Crystal, Symmetry, System, expt., Method, Remark, Result
monoclinic GaAl5N6, "Cm, no. 8", "C substituting for N (C_N) (site 1 of 6), x_C = 8.33%", -, PBE, -, a-axis length 11.52 Å; b 3.157 Å; lattice parameter c 7.481 Å; average distance from the dopant site to its 4 nearest neighbors 1.964 Å; volumetric strain based on volume per atom 1.507 %
InAs, -, "(110)-oriented film, ~9 Å thick, outermost As replaced by P", -, RPBE+D3(BJ), -, electron affinity 4.2 eV
monoclinic In3Al3AsSb5, "Pm, no. 6", "neutral In antisite on the Sb site (In_Sb) (site 2 of 5), 24 atoms per supercell, pure elements as reference", -, WC, doubtful: it includes the strain energy of another functional's geometry, energy of formation 1.2 eV
InAl6, C2/m, "(100) surface, 14.2 Å film", -, PBEsol, -, average nearest-neighbor distance ⟨dNN⟩ 2.790 Å; z_max − z_min of the slab's atomic positions 13.46 Å; shortest interatomic distance 2.717 Å
monoclinic Re3MoS3Se2Te3, "Cm, no. 8", -, -, PBE+D3(BJ), -, D_calc 8.811 g/cm³; average nearest-neighbor distance ⟨dNN⟩ 2.494 Å; a-axis length 26.72 Å; b 3.198 Å; lattice parameter c 5.782 Å; angle between the a and c axes of the conventional cell 99.85 degrees
rhombohedral B4N2AsP, "R3m, no. 160", "(11-20) facet, film thickness 5.9 Å", -, PBE, -, electron affinity 4.2 eV
TaWS3Se, P3m1, "Sb substituting for S (site 2 of 3), 1 in 12", -, PBE+D3(BJ), doubtful, electronic DOS in a window of about ±0.4 eV centered on the Fermi energy 0.470 states/eV per atom
antifluorite Na2O, -, "(111) facet, film thickness 9.6 Å", -, PBE, -, VBM depth below vacuum 2.7 eV
monoclinic TeSe5, "C2, no. 5", -, -, rVV10, -, heat of formation 0.0 eV/atom
monoclinic ordered WTe0.5S0.5Se, "Pm, no. 6", -, -, r2SCAN+rVV10, -, D_calc 8.908 g/cm³; average nearest-neighbor distance ⟨dNN⟩ 2.527 Å; a-axis length 5.753 Å; b 3.328 Å; lattice parameter c 13.34 Å; angle between the a and c axes of the conventional cell 90.01 degrees
Ti8C5, R-3m, "B substituting for C (site 3 of 3), 1 in 10", -, PBEsol, -, energy of substitution 1.3 eV
rhombohedral Sb2SeTe2, "R3m, no. 160", "Sn substituting for Sb (Sn_Sb) (next to 3 Se and 3 Te), site fraction 1/14", -, r2SCAN+D3(BJ), -, a-axis length 4.190 Å; lattice parameter c 30.03 Å; average distance from the dopant site to its 6 nearest neighbors 3.012 Å; volumetric strain based on volume per atom -0.498 %
rhombohedral InGaMgO4, "R3m, no. 160", "(11-20) facet, film thickness 8.4 Å", -, PBEsol, -, computed energy gap 1.8 eV
NbMoS3Se, P3m1, "Br substituting for S (site 2 of 3), 1 in 12", -, PBE+D3(BJ), -, a-axis length 3.262 Å; lattice parameter c 12.07 Å; average distance from the dopant site to its 3 nearest neighbors 2.586 Å; volumetric strain based on volume per atom 0.188 %
wulfenite (PbMoO4), "I4_1/a, no. 88", "(001) facet, film thickness 15.4 Å", -, r2SCAN+rVV10, -, VBM depth below vacuum 7.2 eV
Ag2GeS3, Cmc21, "(100) surface, 5.8 Å film", "bulk Ag2GeS3 (Cmc21): band gap = 2.04 eV (powder, UV-vis diffuse reflectance)", LAK, -, computed energy gap 2.1 eV
orthorhombic Ti2CrN3, "Immm, no. 71", "(001) facet, film thickness 13.2 Å", -, PBEsol, -, computed energy gap 0.0 eV
monoclinic MgV2O6, "C2/m, no. 12", "(110) facet, film thickness 12.7 Å", -, PBE+U, -, electron affinity 4.4 eV
orthorhombic W3GeSi5, "Fmm2, no. 42", "neutral W-site vacancy (V_W) (next to 1 Ge and 9 Si), 27 atoms per supercell, pure elements as reference", -, PET-MAD-S 1.6 (machine-learned potential), -, energy of formation 3.4 eV
rhombohedral BiSbSe2Te, "R3m, no. 160", -, "BiSbSe2Te (tetradymite solid solution, R-3m): band gap = 0.3 eV (77 K, scanning tunneling spectroscopy)", HSE06@PBE, -, computed Eg (direct) 0.616 eV
Zr2Ti2NbN5, C2/m, -, -, PBE, -, shortest interatomic distance 2.057 Å
tetragonal AuTlSe2, "I-4m2, no. 119", "(100) facet, film thickness 9.2 Å", -, r2SCAN+rVV10, -, electronic DOS in a window of about ±0.2 eV centered on the Fermi energy 0.370 states/eV per atom
Sb, -, "(11-20)-oriented film, ~11 Å thick, outermost Sb replaced by As", -, PBEsol, -, average nearest-neighbor distance ⟨dNN⟩ 2.615 Å; out-of-plane distance between the outermost atoms 7.893 Å; nearest-neighbor distance between a substituted site and the rest of the film 2.809 Å
hexagonal ordered W0.5Mo0.5S2, "P-6m2, no. 187", -, -, rev-vdW-DF2, -, a-axis length 3.169 Å; lattice parameter c 12.36 Å
AlN, F-43m, "neutral H interstitial, 54-atom cell", -, r2SCAN+rVV10, doubtful, cell spin magnetic moment 0.333 μB; maximum atom-resolved spin moment 0.001 μB
BN, F-43m, "(110) surface, 6.4 Å film", -, PBEsol, -, VBM depth below vacuum 6.6 eV
tetragonal RbFe2As2, "I4/mmm, no. 139", "(101) facet, film thickness 7.2 Å", -, MACE-MPA-0 (machine-learned potential), -, specific surface energy 0.7 J m⁻²
SnSi5, I-4m2, -, -, PBEsol, -, C33 133.3 GPa; C44 60.46 GPa
zinc blende ZnS, F-43m, "neutral H interstitial, 32-atom cell", "undoped ZnS (sphalerite, F-43m): band gap = 3.6 eV (at Γ)", LDA, -, computed maximum gap around the Fermi energy 1.752 eV; computed E_LUMO − E_HOMO 0.000 eV
orthorhombic In3P2Sb, "Imm2, no. 44", "(100) facet, film thickness 8.7 Å", -, PBE+D4, -, VBM depth below vacuum 4.9 eV
tetragonal Cu2AlBSe4, "I-4, no. 82", -, -, PBE+D3(BJ), doubtful: it includes the strain energy of another functional's geometry, alloy formation enthalpy from the I-42d parent compounds CuBSe2 and CuAlSe2 12.03 meV per atom
orthorhombic SnO, "Pmn2_1, no. 31", "atomically thin sheet, thickness 1 layer", "SnO (P4/nmm): ionisation energy = 4.65 eV (film, p-type, measured in air, photoelectron spectroscopy in air)", HSEsol, -, VBM depth below vacuum 6.1 eV